DFT (r2SCAN) gives La2Pd2Tl (space group P4/mbm) a density of 9.204 g/cm³, a mean distance to the nearest neighbour of 2.951 Å, a lattice constant a of 8.009 Å, a lattice constant c of 3.910 Å and a mean distance from the Tl site to its 4 nearest neighbours of 3.166 Å.

DFT (PBEsol) gives RbMnBi (space group P4/nmm) (remark: not the ground state) a magnetic moment of 1.49 μB/atom.

LC-ωPBE gives Cu2SiSe3 (space group Cc) (+4.5% biaxial strain in the (100) plane, other dimensions held) a calculated smallest direct gap of 5.699 eV and a median energy of the optical transitions of 10.02 eV.

WC predicts that Ti2PdAuGa4 (space group Amm2) (remark: doubtful: it includes the strain energy of another functional's geometry) has a formation energy of -0.40 eV/atom.

rVV10 gives CrSBr (space group C2/m) a magnetic moment of 1.00 μB/atom. In the lab, CrSBr (orthorhombic layered van der Waals, Pmmn) shows a saturation moment per atom of 0.9167 μB (single crystal, in a saturating field, magnetization).

r2SCAN+rVV10 gives Pt7AlGe2 (space group I4/mmm) (remark: doubtful: it includes the strain energy of another functional's geometry) a formation energy of -0.54 eV/atom.

AM05 predicts that ordered MnCoPdGa0.5Al0.5 (space group P-4m2) has a magnetic moment of 1.24 μB/atom.

DFT (r2SCAN) predicts that InAg2Sb (space group P4/mmm) has a formation energy of 0.16 eV/atom.

DFT (PBEsol) gives Hf2N2Se (space group P63/mmc) (-0.8% biaxial strain in the (0001) plane) a volume of 14.6 Å³/atom.

DFT (r2SCAN) gives Ti2Pd5Cu (space group I4/mmm) (on the lattice of Mn2Pd5Cu) a magnetic moment of 0.15 μB/atom.

DFT (PBEsol) gives Mg2GeTe4 (space group I-42m) (remark: doubtful) a static dielectric constant of 10.0.

rVV10 predicts that C6H6Al2F2O4 (space group P-1) has an electron effective mass of 1.32 m_e.

DFT (r2SCAN) gives Ti2MnRh2CoAl2 (space group P-4m2) (remark: doubtful: it includes the strain energy of another functional's geometry) a formation energy of -0.75 eV/atom.

DFT (LDA) predicts that Hf2SnV2Se10 (space group P-3m1) has an orbital moment of the most magnetic element of -0.012 μB and a Poisson's ratio (Hill average) of 0.242.

PET-OMAD-S (machine-learned potential) gives LaOs2Ga2C (space group P4/mmm) a lowest optical phonon at the zone centre (negative if imaginary) of -76.57 cm⁻¹.

LDA (VWN) gives PuGa3 (space group Pm-3m) a calculated band gap of 0.00 eV. In the lab, PuGa3 (P63/mmc) shows a band gap of 0 eV (a metal, no gap).